{"compound": "Ni2Cu3", "space_group": "C2/m", "system": "(100) surface, 10.8 Å film", "method": "r2SCAN+rVV10", "work function Φ [eV]": 4.89}
{"compound": "TiNbGe4", "space_group": "Amm2, orthorhombic", "system": "(010) surface plane, 5.6 Å slab", "method": "DFT (r2SCAN)", "work function Φ [eV]": 4.56}
{"compound": "NiAs-type zirconium monotelluride", "space_group": "P63/mmc, hexagonal", "system": "(10-10) surface plane, 9.6 Å slab", "method": "DFT (PBEsol)", "work function Φ [eV]": 3.71}
{"compound": "TaMo", "system": "film with its surfaces parallel to the (010) planes, thickness ≈ 14 Å, indexed as {110} in the underlying cubic cell", "method": "BLYP", "work function Φ [eV]": 4.26}
{"compound": "fcc rhodium metal", "system": "(111) surface plane, 4.4 Å slab", "method": "PW91", "work function Φ [eV]": 5.20, "observed": "work function = 5.6 eV ((111) face)"}
{"compound": "Ta2AsP", "space_group": "P-6m2", "system": "(11-20) surface, 6.6 Å film", "method": "revPBE", "work function Φ [eV]": 4.14}
{"compound": "CuTiO2", "space_group": "R-3m, rhombohedral", "system": "(11-20) surface plane, 7.3 Å slab", "method": "DFT (PBEsol)", "work function Φ [eV]": 3.19}
{"compound": "CaCu2Si2", "space_group": "I4/mmm", "system": "(100) surface, 8.1 Å film", "method": "DFT (LDA)", "work function Φ [eV]": 4.35}
{"compound": "YNbSe4", "space_group": "P2/m, monoclinic", "system": "two-dimensional (2D) nanosheet, 2-layer", "method": "PBE+D3(BJ)", "work function Φ [eV]": 5.71}
{"compound": "CoCu3", "space_group": "P4/mmm", "system": "(110) surface, 7.0 Å film", "method": "DFT (PBEsol)", "work function Φ [eV]": 4.65}
{"compound": "TiPtSe3Te", "system": "As substituting for Te in a sheet, 25% As", "method": "DFT (r2SCAN)", "remark": "doubtful", "work function Φ [eV]": 4.97}
{"compound": "Ag3Sb", "space_group": "Pmmn, orthorhombic", "system": "(100) surface plane, 4.8 Å slab", "method": "DFT (PBE)", "work function Φ [eV]": 4.30}
{"compound": "Hf2Ti3N5", "space_group": "Immm", "system": "(001) surface, 7.6 Å film", "method": "DFT (PBE)", "work function Φ [eV]": 3.00}
{"compound": "Mg2Y Laves phase", "system": "(10-10) surface plane, 10.4 Å slab", "method": "DFT (r2SCAN)", "work function Φ [eV]": 3.43}
{"compound": "3R-tantalum disulfide", "space_group": "R3m, rhombohedral", "system": "two-dimensional (2D) nanosheet, 2-layer", "method": "MS2", "work function Φ [eV]": 6.12, "observed": "TaS2 (P63/mmc): work function = 5.6 eV"}
{"compound": "Ti2HfCN2", "space_group": "Imm2, orthorhombic", "system": "(010) surface plane, 4.3 Å slab", "method": "BLYP", "work function Φ [eV]": 2.24}
{"compound": "CoCu", "space_group": "P-3m1", "system": "(10-10) surface, 4.3 Å film", "method": "DFT (PBEsol)", "work function Φ [eV]": 4.87}
{"compound": "HfTaNbC3", "space_group": "I4mm, tetragonal", "system": "(110) surface plane, 9.1 Å slab", "method": "rSCAN", "work function Φ [eV]": 3.52}
{"compound": "NbFeCoSi", "space_group": "F-43m", "system": "(110) surface, 6.2 Å film", "method": "DFT (PBE)", "work function Φ [eV]": 4.29}
{"compound": "CoNi2Si6", "space_group": "P-3m1, trigonal", "system": "(10-10) surface plane, 6.6 Å slab", "method": "DFT (PBE)", "work function Φ [eV]": 4.79}
{"compound": "BeZrB", "system": "film with its surfaces parallel to the (11-20) planes, film thickness ~8 Å, plane indexed on the ordered lattice, Mg replacing the outermost Be atoms", "method": "DFT (PBEsol)", "work function Φ [eV]": 3.81}
{"compound": "MnFe2CoNi2", "space_group": "P2/m, monoclinic", "system": "(001) surface plane, 18.3 Å slab", "method": "WC", "work function Φ [eV]": 4.72}
{"compound": "WMo3C4", "space_group": "Imm2, orthorhombic", "system": "(100) surface plane, 5.8 Å slab", "method": "DFT (PBEsol)", "work function Φ [eV]": 4.42}
{"compound": "ThAl2", "space_group": "P6/mmm, hexagonal", "system": "(11-20) surface plane, 8.8 Å slab", "method": "BLYP", "work function Φ [eV]": 3.71}
{"compound": "tricobalt boride", "space_group": "Pnma, orthorhombic", "system": "(001) surface plane, 4.3 Å slab", "method": "r2SCAN+rVV10", "work function Φ [eV]": 5.02}
{"compound": "Fe3CoNi2", "space_group": "C2/m, monoclinic", "system": "(010) surface plane, 5.4 Å slab", "method": "DFT (r2SCAN)", "work function Φ [eV]": 4.58}
{"compound": "cadmium selenide", "system": "film with its surfaces parallel to the (110) planes, approximately 8 Å thick, with Te on the outermost Se sites", "method": "DFT (r2SCAN)", "work function Φ [eV]": 4.76}
{"compound": "TaAsP", "system": "(100) film, about 12 Å thick (on the ordered crystal's own axes)", "method": "DFT (r2SCAN)", "work function Φ [eV]": 4.72}
{"compound": "titanium", "system": "film with its surfaces parallel to the (0001) planes, approximately 9 Å thick, with Ag on the outermost Ti sites", "method": "WC", "work function Φ [eV]": 3.93}
{"compound": "CaBi2", "space_group": "Cmcm, orthorhombic", "system": "(001) surface plane, 11.3 Å slab", "method": "DFT (PBEsol)", "work function Φ [eV]": 3.82}
{"compound": "Mg3Zn2O5", "space_group": "C2/m, monoclinic", "system": "(100) surface plane, 13.1 Å slab", "method": "PBE+D3(BJ)", "work function Φ [eV]": 5.28}
{"compound": "WNbO4", "space_group": "Cmmm, orthorhombic", "system": "(010) surface plane, 10.6 Å slab", "method": "DFT (PBEsol)", "work function Φ [eV]": 4.65}